crystal & space group & functional & remark & E_form [eV per atom] & experiment \\
\hline
I1 K1 & Fm-3m & r²SCAN+rVV10, corrected for spin-orbit coupling & - & -1.68 & formation enthalpy -78.3 kcal/mol (NaCl type, 298 K) \\
Cs1 I3 Sn1 & Pnma & optB86b-vdW & it relaxed far from the starting structure & -0.98 & - \\
corundum (Al₂O₃) & - & RPBE & - & -2.78 & formation enthalpy -399.09 kcal/mol (corundum (α), 298 K) \\
K4 Si23 & Pm-3n & vdW-DF3-opt2 & - & -0.04 & - \\
Ge2 Hf3 & P4/mbm & revTPSS & - & -0.84 & - \\
Fe1 I2 & P-3m1 & GGA-PBEsol & - & -0.04 & formation enthalpy -24.2 kcal/mol (298 K) \\
B4 O7 Pb1 & Pmn2₁ & r²SCAN & - & -2.41 & formation enthalpy -2858 kJ/mol, or -2.468 eV/atom (298 K) \\
TiS3 & P21/m & OFR2 & - & -1.10 & - \\
Ca₃Al₂Si₃O₁₂ garnet & - & PBE0 & - & -3.16 & formation enthalpy -6632.9 kJ/mol (grossular, 298 K, assessed for consistency with phase equilibria) \\
Ni1 P1 S3 & C2/m & RPBE & it relaxed far from the starting structure & -0.20 & - \\
Cl4 Cs2 Hg1 & Pnma & r²SCAN+D3 & - & -1.72 & - \\
In1 Pd2 Ti1 & Fm-3m & optB86b-vdW & - & -0.58 & - \\
Cs2 Hg1 S8 Sn3 & P2₁2₁2₁ & r²SCANh & - & -0.76 & - \\
Br5 Nb1 & P-1 & BEEF-vdW & - & -0.90 & Br5 Nb1 (phase not stated): formation enthalpy -556.4 kJ/mol, or -0.9611 eV/atom (298 K) \\
C2 Si1 Ti3 & P6₃/mmc & LAK & - & -0.81 & - \\
zinc-blende AgI & - & r²SCAN & - & -0.31 & formation enthalpy -14.91 kcal/mol (zinc blende (γ)) \\
Fe1 Ga3 & P4₂/mnm & r²SCAN+D3 & - & -0.12 & formation enthalpy -0.257 eV/atom (powder, 298 K, direct synthesis calorimetry) \\
Cd4 I3 P2 & Pbca & RPBE & - & -0.35 & - \\
B2 TiRu & Pm-3m & vdW-DF2 & - & -0.76 & formation enthalpy -154 kJ/mol (calorimetry) \\
Eu1 K2 Se5 Si1 & P2₁/c & GGA-PBEsol & - & -1.11 & - \\
Al3 Pt2 & P-3m1 & HSE & - & -1.15 & formation enthalpy -475 kJ/mol (quoted from the de Boer and Pretorius compilations) \\
Co1 Zr2 & I4/mcm & vdW-DF3-opt2 & - & -0.30 & formation enthalpy -79.3 kJ/mol (by direct synthesis calorimetry) \\
Mg2 Si1 & Fm-3m & rev-vdW-DF2 & - & -0.17 & formation enthalpy -67 kJ/mol, or -0.23 eV/atom \\
calcium ferrite-type SrIn₂O₄ & - & vdW-DF3-opt2 & - & -2.17 & - \\